{"formula": "CuPd2V", "sg": "F222", "xc": "optB86b-vdW", "net magnetic moment [μB/atom]": 0.3}
{"formula": "AlSc3Si2", "sg": "Immm", "case": "+3.38% shear strain between [100] and [010]", "xc": "HSE", "remark": "without LO-TO splitting", "highest zone-center phonon frequency [cm-1]": 393}
{"formula": "BiGaSeO6", "sg": "P312", "xc": "r²SCAN", "hole mass (harmonic mean over directions) [m_e]": 0.574}
{"formula": "Mg2Pd2Sc", "sg": "C2/m", "case": "+1.6% uniaxial strain along [001], other dimensions held", "xc": "GGA-PBEsol", "remark": "without LO-TO splitting", "highest zone-center phonon frequency [cm-1]": 275}
{"formula": "PbS2Sn", "sg": "R-3m", "xc": "TM", "volume [Å³/atom]": 25}
{"formula": "Al3VZr2", "sg": "R-3m", "case": "-1.2% uniaxial strain along [0001]", "xc": "HSE12s", "remark": "doubtful", "energy relative to the unstrained cell [meV/atom]": 1.778, "uniaxial stress, positive in tension [GPa]": -2.775}
{"formula": "BiGaF6", "sg": "R-3", "case": "-1% biaxial strain in the (11-20) plane", "xc": "GGA-PBEsol", "volume [Å³/atom]": 15}
{"formula": "InSb-IV", "sg": "Cmcm", "expt.": "InSb (zincblende, F-43m): highest zone-centre phonon = 179.6 cm⁻¹ (300 K, polarized micro-Raman)", "xc": "GGA-PBEsol", "remark": "without LO-TO splitting", "highest zone-center phonon frequency [cm-1]": 134}
{"formula": "LaNaSe4Sr2", "sg": "P2/m", "xc": "GGA-PBEsol", "lowest optical phonon at the zone centre (negative if imaginary) [cm⁻¹]": 60.98, "mean electronic relative permittivity": 5.878, "long-wavelength refractive index (mean over directions)": 2.425}
{"formula": "Ba2CaSrNb2O9", "sg": "P-3m1", "xc": "AM05", "remark": "doubtful: the cell and its end members may not have kept one structure", "energy of mixing from Ba3SrNb2O9 and Ca3SrNb2O9 in the P-3m1 structure [meV/atom]": 24.06}
{"formula": "Mo5Ta", "sg": "P2/m", "case": "-2% uniaxial strain along [100]", "xc": "CHGNet 0.3.0 (machine-learned potential)", "energy relative to the unstrained cell [meV/atom]": 2.004, "uniaxial stress, positive in tension [GPa]": -1.939}
{"formula": "titanium trisulfide", "sg": "Cmcm", "case": "+0.75% biaxial strain in the (010) plane", "expt.": "unstrained TiS3 (P21/m): band gap = 0.9 eV (77 K, photocurrent spectroscopy)", "xc": "HSEsol", "calculated smallest direct gap [eV]": 0.967}